Compound & Symmetry & experiment & Method & Remark & Highest phonon wavenumber at q = 0 (without LO–TO splitting) [cm-1] \\
\hline
C8H6O6Pb & P-1 & - & r2SCAN+rVV10 & without LO-TO splitting & 3369 \\
La3TeO7 & Cmcm & - & r²SCAN & has imaginary modes; without LO-TO splitting & 599 \\
V2Si4O11 & P-1 & - & r2SCAN+U & without LO-TO splitting & 1256 \\
Sr4CrMoO8 & C2/m & - & r2SCAN+U & without LO-TO splitting & 839 \\
VSb2O5 & Pnma & - & r2SCAN+U & without LO-TO splitting & 1015 \\
La3CuO6 & Cmc2_1 & - & r²SCAN & without LO-TO splitting & 557 \\
Cs3RbCl4 & Cmmm & - & r2SCAN+rVV10 & without LO-TO splitting & 149 \\
MoFeSi & F-43m & - & r²SCAN & without LO-TO splitting & 361 \\
NaCaSiO3(OH) & P2_1 & - & r²SCAN & without LO-TO splitting & 2547 \\
Ba3VO5 & I4/mcm & - & r2SCAN+U & has imaginary modes; without LO-TO splitting & 767 \\
RbOH & Cmc21 & - & r²SCAN & without LO-TO splitting & 3602 \\
CuPt2S4 & P2/m & - & r²SCAN & without LO-TO splitting & 397 \\
holmium gallium garnet (Ho3Ga5O12) & Ia-3d & - & r²SCAN & without LO-TO splitting & 754 \\
double perovskite strontium yttrium tantalate & - & - & r²SCAN & without LO-TO splitting & 800 \\
Ac4Cu3MnO12 & Im-3m & - & r2SCAN+U & has imaginary modes; without LO-TO splitting & 594 \\
Sr4Te3Se & P2/c & - & r2SCAN+rVV10 & without LO-TO splitting & 157 \\
Ag3Sb & Pmmn & - & r²SCAN & without LO-TO splitting & 135 \\
Mn5TiO12 & C2/m & - & r2SCAN+U+rVV10 & without LO-TO splitting & 654 \\
CoVO3 & P-1 & - & r2SCAN+U & without LO-TO splitting & 702 \\
chalcopyrite copper aluminum disulfide & - & highest zone-centre phonon 446 cm⁻¹ (single crystal, 300 K, Raman scattering) & r²SCAN & without LO-TO splitting & 442 \\
NbMoO4 & Cmmm & - & PBEsol+U & has imaginary modes; without LO-TO splitting & 764 \\
Ir3S8 & R-3 & - & r²SCAN & without LO-TO splitting & 435 \\
Ba2La2ZnW2O12 & R-3 & - & r²SCAN & without LO-TO splitting & 837 \\
La2MgCrO6 & C2/m & - & r2SCAN+U & without LO-TO splitting & 731 \\
LaZnBiO & P4/nmm & - & r²SCAN & without LO-TO splitting & 370 \\
IrSiS & P2_1/c & - & r²SCAN & without LO-TO splitting & 526 \\
K3Cu3P2 & R-3m & - & r²SCAN & without LO-TO splitting & 371 \\
NaGdTiO4 & P4/nmm & - & r²SCAN & without LO-TO splitting & 899 \\
CsSmCdSe3 & Cmcm & - & r2SCAN+rVV10 & without LO-TO splitting & 207 \\
cesium triiodide (CsI3) & Pnma & highest zone-centre phonon 149 cm⁻¹ (far-IR spectroscopy) & r2SCAN+rVV10 & without LO-TO splitting & 151 \\
Na3MnF6 & P21/c & - & r2SCAN+U & without LO-TO splitting & 580 \\
SrGa2P2 & P6_3/mmc & - & r²SCAN & without LO-TO splitting & 320 \\